Calculated properties

- Sc0.877In0.123N (space group Fm-3m), random substitutional alloy: DFT (r2SCAN) volume per atom 12 Å³ per atom
- Ge0.743Pb0.257Te (space group R3m), random substitutional alloy: r2SCAN+rVV10 volume per atom 29 Å³ per atom
- Ta2GaC MAX phase (space group P63/mmc): DFT (r2SCAN) volume per atom 14 Å³ per atom
- Y6C2O (space group C2/m): r2SCAN+rVV10 volume per atom 22 Å³ per atom
- LaIBr (space group Cmcm): r2SCAN+rVV10 volume per atom 33 Å³ per atom
- Sc2GeI2 (space group R-3m): r2SCAN+rVV10 volume per atom 28 Å³ per atom
- AgIn0.25Al0.75Te2 (space group I-42d), random alloy: r2SCAN+rVV10 volume per atom 31 Å³ per atom
- Ba2Yb(BO3)2Cl (space group P21/m): DFT (r2SCAN) volume per atom 16 Å³ per atom [expt.: volume 15.70 Å³/atom (diffraction)]
- HfTaSi (space group I4/mcm), random substitutional alloy: DFT (r2SCAN) volume per atom 17 Å³ per atom
- GaNH2 (space group P3m1): r2SCAN+rVV10 volume per atom 10 Å³ per atom
- TaI2Cl3 (space group P-1): r2SCAN+rVV10 volume per atom 32 Å³ per atom
- Cu3Au-type ZrPt3: DFT (r2SCAN) volume per atom 16 Å³ per atom [expt.: volume 15.88 Å³/atom (diffraction)]
- BaSrZn2 (space group R3m): r2SCAN+rVV10 volume per atom 36 Å³ per atom
- Sr4Hf2.714Ti0.286O10 (space group I4/mmm), random alloy: DFT (r2SCAN) volume per atom 14 Å³ per atom
- MoS1.273Te0.727 (space group R3m), random substitutional alloy: r2SCAN+rVV10 volume per atom 22 Å³ per atom
- Sc4Pd3Zn (space group P4/mmm): DFT (r2SCAN) volume per atom 18 Å³ per atom